Calculated properties

## Ag₃Al₅ (P2/m)
PBEsol results
cell volume per atom: 16.3 Å³ per atom

## BaZrO3 (R-3c)
PBEsol results
cell volume per atom: 14.6 Å³ per atom
experiment: BaZrO3 (Pm-3m): volume 14.73 Å³/atom (diffraction)

## Ti4Bi2Sb5As (Amm2)
BEEF-vdW results
cell volume per atom: 22.2 Å³ per atom

## HfO₉Pb₃Ti₂ (P4mm)
r²SCAN results
cell volume per atom: 13.3 Å³ per atom

## SrPbSSe (P4/mmm)
PET-MAD-S 1.6 (machine-learned potential) results
cell volume per atom: 28.6 Å³ per atom

## ordered Rb₀.₂₅K₀.₇₅NaS (I4mm)
PBEsol results
cell volume per atom: 25.8 Å³ per atom

## Br₅ClSn₂Sr (Cm)
r²SCAN results
cell volume per atom: 34.3 Å³ per atom

## GaAs (gallium arsenide) (P4₂/mnm), biaxially strained by +1.2% in the (001) plane
SCAN+rVV10 results
cell volume per atom: 24.2 Å³ per atom
experiment: unstrained GaAs (F-43m): volume 22.59 Å³/atom (diffraction)

## Cu₈F₆S (R-3)
PET-MAD-S 1.6 (machine-learned potential) results
cell volume per atom: 12.8 Å³ per atom

## InO₈SbV₂ (P2)
LDA results
cell volume per atom: 17.1 Å³ per atom

## CdSnO₃ (cadmium metastannate) (R3c)
MACE-MPA-0 (machine-learned potential) results
cell volume per atom: 12.8 Å³ per atom

## CdPbSe₂ (P3m1)
r²SCAN+rVV10 results
cell volume per atom: 28.0 Å³ per atom

## NiC2N2SeS (Cm)
r²SCAN+rVV10 results
cell volume per atom: 16.5 Å³ per atom

## c-boron phosphide
r²SCAN+D4 results
cell volume per atom: 11.5 Å³ per atom
experiment: volume 11.77 Å³/atom (diffraction)

## HgGa4P4Te (R3m)
HSE06 results
cell volume per atom: 22.7 Å³ per atom

## BaCu₂S₄Si (I-42m)
r²SCAN results
cell volume per atom: 20.8 Å³ per atom

## ordered Ba₀.₇₅Sr₀.₂₅ZnO₂ (Pm)
rigid-ion Morse (force field) results
cell volume per atom: 15.1 Å³ per atom

## ZrMnCoSi (F-43m)
r²SCAN results
cell volume per atom: 13.0 Å³ per atom

## AsBeCs (P-6m2)
WC results
cell volume per atom: 25.7 Å³ per atom

## 27R-SiC (R3m), -1% uniaxial strain along [0001]
GFN1-xTB (tight binding) results
cell volume per atom: 11.2 Å³ per atom
experiment: unstrained SiC (27-layer polytype, R3m): volume 10.34 Å³/atom (diffraction)

## IrRhSe₆Sr (P312)
HSE06 results
cell volume per atom: 23.2 Å³ per atom

## AgCdSn (I4mm)
PET-MAD-S 1.6 (machine-learned potential) results
cell volume per atom: 21.7 Å³ per atom

## InGaAl4P2Bi4 (Cm)
r²SCAN results
cell volume per atom: 28.6 Å³ per atom

## Al₃Cu (P2/c)
r²SCAN results
cell volume per atom: 14.7 Å³ per atom

## In₅NSb₄ (I-4)
PBEsol results
cell volume per atom: 29.5 Å³ per atom

## β-gallium(III) oxide (C2/m), uniaxial strain ε = -1.6% along [100]
r²SCAN results
cell volume per atom: 10.5 Å³ per atom
experiment: unstrained Ga2O3 (C2/m): volume 10.44 Å³/atom (273 K, diffraction)

## AgH₆IrK₂ (P-3m1)
rev-vdW-DF2 results
cell volume per atom: 15.0 Å³ per atom

## zinc-blende Si₀.₅Ge₀.₅, biaxially strained by +3.6% in the (111) plane
PET-OMAD-S (machine-learned potential) results
cell volume per atom: 22.4 Å³ per atom

## K₂Li₂O₄Pt (C2/m), uniaxial strain ε = +0.5% along [001]
MACE-MPA-0 (machine-learned potential) results
cell volume per atom: 12.7 Å³ per atom

## As₂BaO₈Zr (P-3)
PBEsol results
cell volume per atom: 15.7 Å³ per atom

## Ba₂InZn (P4/mmm)
WC results
cell volume per atom: 34.4 Å³ per atom

## FeGeOsRh (F-43m)
HISS results
cell volume per atom: 13.4 Å³ per atom